PET-OMat-S (machine-learned potential) run on TiPdGe (F-43m), +0.75% biaxial strain in the (110) plane finished: lowest optical phonon at the zone centre (negative if imaginary) = 197.0 cm⁻¹
r²SCAN+D3(BJ) run on 2H-WS2, [1-100] axis strained uniaxially by -3% finished: mean transverse strain = 0.575 %
PBEsol run on La4Te3SeS3 (C2), cell parameters taken from Y4Te3SeS3 (remark: without LO-TO splitting) finished: top optical phonon = 347 cm-1
revTPSS run on Ru2Al3 (I4/mmm) finished: volume = 13.5 Å³/atom
PET-OMat-S (machine-learned potential) run on Mg3ZrAu4 (Im-3m) finished: volume = 18.8 Å³/atom
PBE0 run on BaSeBr (Immm) finished: computed band gap = 3.39 eV
QSGW run on ZrSSe (P21/m) finished: computed band gap = 1.64 eV; vs measured: ZrSSe (alloy, P-3m1): band gap 1.32 eV (optical absorption)
B1WC run on InAs (P42/mnm) (remark: doubtful: the run may have ended in a false, metastable or unconverged electronic or spin state) finished: computed band gap = 0.00 eV; vs measured: InAs (phase not stated): band gap 0.36 eV (direct, approximate value)
r2SCAN run on Hf2ZrPb3 (Cmmm) finished: density = 12.51 g/cm³, mean distance to the nearest neighbour = 2.998 Å, lattice constant a = 4.209 Å, lattice constant b = 15.81 Å, lattice constant c = 4.268 Å, mean distance from the Pb site to its 12 nearest neighbours = 3.254 Å
r2SCAN run on ordered In0.5Al1.5NAs (P3m1) finished: energy of formation = -0.43 eV/atom
WC run on Ti2GeO (R3m) finished: computed band gap = 0.00 eV
PBEsol run on ordered Ge0.375Si0.625 (P-4m2), (110)-plane biaxial strain: +3.6%, cell clamped out of plane finished: mean distance to the nearest neighbour = 2.439 Å, shortest distance from Si to its first shell of neighbours = 2.419 Å, longest distance from Si to its first shell of neighbours = 2.455 Å